DFT results

DFT (PBEsol) run on cubic disilver oxide, +0.8% biaxial strain parallel to (110) finished: lowest zone-center optical phonon frequency (negative if imaginary) = 42.32 1/cm
RPBE run on tetragonal barium magnesium bismuth chloride BaMgBiCl [P4/nmm, tetragonal] finished: volume per atom = 39.1 A^3/atom
DFT (PBE) run on Lu4Ni13C4 [Cmmm] finished: volume per atom = 12.5 A^3/atom
PET-OMat-S (machine-learned potential) run on trigonal Mg4S2SeTe [P3m1, trigonal], -4.5% biaxial strain parallel to (0001) finished: energy difference ΔE with respect to the unstrained lattice = 28.51 meV atom⁻¹, mean biaxial stress (tension positive) = -3.999 GPa
DFT (PBE) run on tetragonal zirconium tin telluride ZrSnTe [P4/nmm, tetragonal] finished: density = 7.565 g cm⁻³, mean distance to the closest neighbouring atom = 3.020 Å, lattice constant a = 4.104 Å, c = 8.797 Å, mean distance d_avg of the 8 nearest atoms from the Sn site = 3.002 Å; vs expt.: density 7.826 g/cm³ (tetragonal, calculated from X-ray cell), a = 4.06, c = 8.705 Å (single crystal, 296 K, single-crystal X-ray diffraction)
MACE-MPA-0+D3(BJ) (machine-learned potential) run on trigonal Mg3Cd3SSe5 [P3m1, trigonal] finished: Hill-averaged shear modulus GH = 13.57 GPa, VRH Young's modulus = 37.14 GPa, C11 = 66.87 GPa, C12 = 42.53 GPa, C13 = 32.64 GPa, C33 = 74.80 GPa
MS2 run on trigonal titanium tantalum aluminum carbide Ti3Ta3Al2C4 [P-3m1, trigonal], +2.4% biaxial strain parallel to (0001) finished: average DOS within approximately ±0.4 eV of the Fermi level = 0.307 states/eV per atom
DFT (PBEsol) run on TiHfCN [R3m], +1.5% shear strain between [1-100] and [0001] finished: mean distance to the closest neighbouring atom = 2.170 Å, distance from titanium to the closest atom in its first coordination shell = 2.147 Å, longest Ti bond length in the first coordination shell = 2.202 Å
SevenNet-0 (machine-learned potential) run on monoclinic ordered Ge0.3Si0.7 [Cm, monoclinic] (remark: without LO-TO splitting) finished: maximum zone-center phonon frequency (no LO-TO splitting) = 400 1/cm; vs expt.: Ge0.3Si0.7 (alloy, Fd-3m): highest zone-centre phonon 499 cm⁻¹ (film, Raman)
PBE+D3(BJ) run on trigonal Li-Au compound LiAu2 [P-3m1, trigonal] finished: formation energy per atom = -0.35 eV/atom
GFN1-xTB (tight binding) run on trigonal Ge3C [P3m1, trigonal] finished: C33 = 208.2 GPa, C44 = 34.33 GPa, Poisson's ratio (Voigt–Reuss–Hill average) = 0.350, HV (empirical estimate) = 4.765 GPa, longitudinal sound speed in the polycrystalline material = 5.158 km s⁻¹, polycrystalline transverse sound velocity = 2.477 km s⁻¹
DFT (PBEsol) run on AlCd2InO5 [P63/mmc] (remark: without LO-TO splitting) finished: maximum zone-center phonon frequency (no LO-TO splitting) = 696 1/cm